Computed values

rhombohedral sodium lanthanum thallium iodide (Na2LaTlI6) (space group R3), at 1 GPa by DFT (r2SCAN) (remark: without LO-TO splitting) -> highest-frequency Γ mode without LO–TO splitting 159 cm-1
Ni3PdSi8 (space group Pm-3m) by PET-OMAD-S (machine-learned potential) -> shear modulus (VRH average) 32.78 GPa, Young's modulus (Voigt–Reuss–Hill average) 91.34 GPa, highest Γ-point phonon frequency of the simulation cell 392.2 cm-1, formation energy referenced to the Fm-3m phases of NiSi2 and PdSi2 14.22 meV/atom, ν_VRH 0.393, longitudinal acoustic velocity (polycrystalline average) 6.050 km s⁻¹
AgF2H (space group P63/mmc) by PET-MAD-S 1.6 (machine-learned potential) -> shear modulus (VRH average) 3.23 GPa, Young's modulus (Voigt–Reuss–Hill average) 9.46 GPa, elastic constant C11 46.36 GPa, elastic constant C12 40.20 GPa, elastic constant C13 52.93 GPa, elastic constant C33 88.78 GPa
triclinic TlTeS (space group P1), +0.75% biaxial strain in the (001) plane by DD-r2SCANH -> theoretical E_gap 1.64 eV
tetragonal hafnium tin oxide (Hf3SnO8) (space group I-42m), +3.6% biaxial strain in the (001) plane by DFT (PBEsol) -> cell volume per atom 11.7 Å^3/atom
NaAcSbH (space group P-6m2), +1% uniaxial strain along [0001] by DFT (r2SCAN) -> theoretical E_gap 1.21 eV
trigonal GeSnS3Te (space group P3m1), -1% biaxial strain in the (0001) plane by r2SCAN+rVV10 -> electronic DOS in a window of about ±0.2 eV centered on the Fermi energy 0.293 states/eV per atom
1T-titanium diselenide (space group P-3m1) by DFT (LDA) -> cell volume per atom 19.8 Å^3/atom [experiment: volume 21.60 Å³/atom (diffraction)]
V4MoAl (space group P4/mmm), at 4 GPa by DFT (r2SCAN) (remark: without LO-TO splitting) -> highest-frequency Γ mode without LO–TO splitting 362 cm-1
tetragonal Zr-Au compound ZrAu (space group P4/mmm), on the lattice of TiAu by DFT (r2SCAN) -> intrinsic resistivity at 300 K 9.6 uOhm cm
AuCd2Ga (space group R3m), on the lattice of AuIn2Ga by MS-PBEl -> electronic DOS in a window of about ±0.2 eV centered on the Fermi energy 0.375 states/eV per atom, average Fermi velocity 10.37 10⁵ m/s
monoclinic Sn3Ge3S3Te2Se (space group Cm) by DFT (LDA) (remark: doubtful) -> me* 0.26 m₀